Simulation summary

Formula & Space group & System & Theory & Remark & Result & lab value \\
\hline
TiNbMo2O6 & R3 & - & CHGNet 0.3.0 (machine-learned potential) & doubtful: it relaxed to a cell whose proportions differ from the given one's by over 8% & volume per atom 11.9 Å³/atom & - \\
monoclinic SiAs & C2/m & at 1.5 GPa & LDA & - & calculated E_g (direct) 0.453 eV & SiAs (C2/m) at ambient pressure: band gap = 1.45 eV (powder, diffuse reflectance) \\
Pt1 Se1 Te1 & No. 164 & -1.5% uniaxial strain parallel to [1-100] & rVV10 & - & lowest optical-branch frequency at the BZ center (negative for an imaginary mode) 33.30 cm⁻¹ & - \\
ordered Mg0.6Hg0.4Se & No. 160 & - & HSE12 & - & calculated E_g (direct) 1.603 eV & - \\
Mo1 Pt1 Ru1 Ta1 & No. 40 & - & HSE06 & - & calculated E_g 0.00 eV & - \\
Nb2MoW & Imm2 & - & r2SCAN & - & volume per atom 16.7 Å³/atom & - \\
Ba1 Cu3 O5 Sr1 & No. 38 & - & SevenNet-0 (machine-learned potential) & - & highest Gamma-point phonon wavenumber of the calculated cell 542.5 cm⁻¹; Sr2Cu3O5–Ba2Cu3O5 mixing energy (Cmmm endmembers as reference) 13.19 meV atom⁻¹ & - \\
ordered Sn0.25Ge0.75S0.5Se0.5 & No. 160 & ε_biax = -1.5% in the (0001) plane, all other strains zero & PBEsol & - & E(ε) − E(0) 4.300 meV atom⁻¹; average of the two in-plane principal stresses (tension taken as positive) -2.182 GPa & - \\
ordered Sr0.5Ca0.5S2 & No. 13 & - & HSEsol & - & calculated E_g (direct) 3.051 eV; hole effective mass m_h* harmonically averaged over directions 0.586 m_0; G_H 19.17 GPa; aggregate Young's modulus Y (VRH) 50.76 GPa; Poisson's ratio from the Hill-averaged bulk and shear moduli 0.324; longitudinal wave velocity of the polycrystalline aggregate 4.989 km/s & - \\
CaFe2Si2 & I4/mmm & +1% uniaxial strain along [100] & TPSS & - & DOS within ~0.2 eV of E_F 0.719 states/eV per atom; near-E_F spin polarization -39.90 %; largest local magnetic moment (spin contribution) 1.637 μ_B & - \\
cubic magnesium dioxide & - & - & HLE16 & - & calculated E_g (direct) 4.675 eV & MgO2 (Pa-3): optical gap = 4.41 eV (nanostructure, UV-Vis absorption) \\
Ag1 Au1 In3 Sn1 & No. 25 & 3 GPa & r2SCAN & without LO-TO splitting & highest phonon wavenumber at q = 0 (without LO–TO splitting) 161 cm⁻¹ & - \\
Bi1 Cd2 In1 & No. 123 & - & HSE12s & - & DOS within ~0.4 eV of E_F 0.399 states/eV per atom; highest Gamma-point phonon wavenumber of the calculated cell 104.0 cm⁻¹ & - \\
bismuth iron oxide (BiFeO3) & No. 6 & - & CHGNet 0.3.0 (machine-learned potential) & not the ground state & volume per atom 14.4 Å³/atom & BiFeO3 (R3c): volume = 12.40 Å³/atom (10 K, diffraction) \\
nickel(II) perrhenate (NiRe2O8) & No. 164 & ε_biax = +3% in the (0001) plane, all other strains zero & r2SCAN+rVV10 & - & magnetization M 0.18 μB per atom & - \\
Ag1 Bi1 Sr1 & No. 194 & - & optB88-vdW & - & calculated E_g 0.00 eV & - \\